Computed values

Tb(SO4)F·H2O [P21/c, no. 14] by r2SCAN → volume 10.5 A^3/atom; vs experimental value: volume = 10.67 Å³/atom (293 K, diffraction)
HfCoBr6 [P-31c, no. 163] by r2SCAN+U+rVV10 → me* 16.00 m0
NpBiNa2Se4 [P2/m, no. 10] by r2SCAN+rVV10 → bismuth 6s occupation number per atom 2.0, occupied Bi 6s band center relative to the valence band maximum -10.98 eV, bismuth 6p occupation number per atom 2.2, neptunium 6d occupation number per atom 1.9, neptunium 5f occupation number per atom 4.2, occupied Np 5f band center relative to the valence band maximum -0.56 eV
PtZn6Ga12 [R-3] by r2SCAN → Drude plasma frequency 5.28 eV, rms Fermi velocity ⟨v_F²⟩^(1/2) 7.73 ×10⁵ m/s, electrical resistivity times electron MFP 14.5 ×10⁻¹⁶ Ω m², ωp,min 4.97 eV, ħω_p (max) 5.86 eV, ρλ product along the best axis 12.3 ×10⁻¹⁶ Ω m²
Cd2HgTe3 [Cc, no. 9] by r2SCAN+rVV10 → average Bader volume of Hg 29.8 Å3, average Bader volume of Cd 24.7 Å3, average Bader volume of Te 42.9 Å3
elpasolite Cs2NaLaCl6 [Fm-3m] by r2SCAN+rVV10 shifted to the HSE06 gap → direct absorption edge (α = 10 μm⁻¹) 6.71 eV, direct absorption coefficient at 589 nm 0.00 per μm, ideal PCE at 0.5 μm absorber thickness (direct transitions only) 0.0 %
Tl2SrV3F12 [C2/m] by r2SCAN+U → total spin mag. moment incl. SO coupling 2.99 μB per formula unit
NiYb [Pnma, no. 62] by r2SCAN → D(EF) 2.07 per eV per atom